DFT results

At the r²SCANh, Reuss's bound, as under hydrostatic pressure level, β-K2SO4-type Tl₂SeO₄ shows a K0 of 22 GPa.
At the HSE06 level, D024 TiNi₃ shows an average volume per atom of 11.3 Å³ per atom. In the lab, it shows a volume of 11.67 Å³/atom (diffraction).
At the HSE06+D3 level, BaSO4 (Pnma) shows an average volume per atom of 14.2 Å³ per atom. As measured, it has a volume of 14.44 Å³/atom (diffraction).
According to PBEsol, LaVO4 (P21/c) (remark: without LO-TO splitting) has a highest Γ-point phonon frequency of 885 cm-1. Experimentally, LaVO4 (P21/c) has a highest zone-centre phonon of 882 cm⁻¹ (single crystal, polarized Raman).
At the RPBE level, InCl₃ (No. 12) shows an average volume per atom of 35.7 Å³ per atom.
At the r²SCAN+rVV10 level, Sr2ZnSn2OS6 (P-421m) shows an average volume per atom of 24.5 Å³ per atom.
At the G0W0 from r²SCAN level, NaH₃Se₂O₆ (No. 14) (r2SCAN-optimized structure) shows a theoretical band gap of 7.33 eV. As measured, it has an optical gap of 4.9 eV (single crystal, 298 K, approximate value, optical absorption edge).
According to RPA, YFe₃ (No. 166) (r2SCAN-optimized structure) has a cohesive energy per atom of 4.32 eV atom⁻¹.
According to revTPSS, NdScO₃ (No. 62) has an average volume per atom of 13.0 Å³ per atom. In the lab, it shows a volume of 12.91 Å³/atom (diffraction).
According to vdW-DF2, C15 NbCr₂ (No. 227) has a local spin moment on Nb of 0.00 μB and a local spin moment on Cr of 0.00 μB.
At the PBEsol level, beta-tungsten oxide (W₁₀O₂₉) shows an average volume per atom of 13.8 Å³ per atom. When it is measured, the volume is 13.67 Å³/atom (diffraction).
According to revTPSS, rock-salt LaSe (No. 225) has an average volume per atom of 28.0 Å³ per atom. In experiments on it, the volume is 27.60 Å³/atom (diffraction).
According to vdW-DF3-opt2, Heusler Ni₂MnIn has a cell parameter a of 6.003 Å. In the lab, it shows a = 6.071 Å (L2_1, X-ray diffraction).
At the r²SCAN+D4 level, CeCu₂Si₂ (No. 139) shows a single-crystal elastic constant C33 of 203 GPa, a single-crystal elastic constant C44 of 94.3 GPa and a single-crystal elastic constant C66 of 70.8 GPa.
At the G0W0 from r²SCAN level, Na₂Zn₃(SeO₃)₄ (No. 15) (r2SCAN-optimized structure) shows a theoretical smallest direct gap of 6.44 eV.
According to optB88-vdW, c-Zr₃N₄ (No. 220) has an average volume per atom of 11.1 Å³ per atom. Experiment gives Zr3N4 (I-43d) a volume of 10.94 Å³/atom (diffraction).
According to LAK, cubic BP (remark: without LO-TO splitting) has a highest Γ-point phonon frequency of 827 cm-1. As measured, it has a highest zone-centre phonon of 794 cm⁻¹ (zinc blende, 300 K, Raman scattering).
According to HSE06+D3, InBr (No. 63) has a formation enthalpy of -0.68 eV atom⁻¹. Measurements on InBr (Cmcm) find a formation enthalpy of -41.9 kcal/mol (298 K).
At the LDA level, Ba₆SbB₃S₁₂ (No. 14) shows an average volume per atom of 23.7 Å³ per atom. When it is measured, the volume is 25.59 Å³/atom (293 K, diffraction).
At the HSE06+D3 level, C15 GdRh₂ shows a formation enthalpy of -0.86 eV atom⁻¹. When it is measured, the formation enthalpy is -196.2 kJ/mol (powder, direct synthesis calorimetry).
According to PBE+D3, BaSm₂ZnO₅ (No. 62) has an optical permittivity ε_opt of 4.67.
At the G0W0 from r²SCAN level, α-BiTaO₄ (r2SCAN-optimized structure) shows a theoretical band gap of 4.63 eV. In experiments on BiTaO4 (P-1), the band gap is 3.06 eV (powder, UV-vis diffuse reflectance).
At the revPBE level, K6Yb3P5S20 (C2/c) shows a cell parameter a of 28.308 Å, a unit-cell parameter b of 13.149 Å, a unit cell dimension c of 26.277 Å and a unit cell parameter beta of 118.16 °.
According to vdW-DF2, LaOBr (No. 129) has a formation enthalpy of -3.24 eV atom⁻¹.
According to PBE, barite-type PbSO₄ has a theoretical band gap of 4.00 eV.
According to r²SCANh, cotunnite-type SnCl₂ (No. 62) has an average volume per atom of 28.1 Å³ per atom. As measured, SnCl2 (Pnma) has a volume of 26.49 Å³/atom (diffraction).
According to PBE, orthoferrite TmFeO₃ (remark: of the electrons alone, at long wavelengths) has a refractive index n of 3.48 and an optical birefringence of 0.243.
According to vdW-DF3-opt2, ZnTe has a formation enthalpy of -0.42 eV atom⁻¹. Experiment gives it a formation enthalpy of -119.2 kJ/mol (zincblende, 298 K).
According to PBE+U, zircon-type YbVO₄ has an average volume per atom of 13.4 Å³ per atom. When YbVO4 (I41/amd) is measured, the volume is 12.87 Å³/atom (diffraction).
According to HSEsol, zinc-blende ZnS (No. 216) has a TO phonon wavenumber at the Brillouin zone centre of 284 cm-1. As measured, ZnS (F-43m) has a zone-centre TO phonon of 271 cm⁻¹ (cubic, 298 K, Raman scattering).
According to HSEsol, Zn2Mo3O8 (P63mc) has a theoretical band gap of 2.98 eV. Experiment gives it a band gap of 1.75 eV (polar hexagonal A2Mo3O8 (kamiokite type), single crystal, optical transmittance).
According to SCAN, Nb₂CAs MAX phase (No. 194) (remark: the same as without the splitting, since it is a metal in SCAN) has a highest Γ-point phonon frequency including LO-TO splitting of 605 cm-1.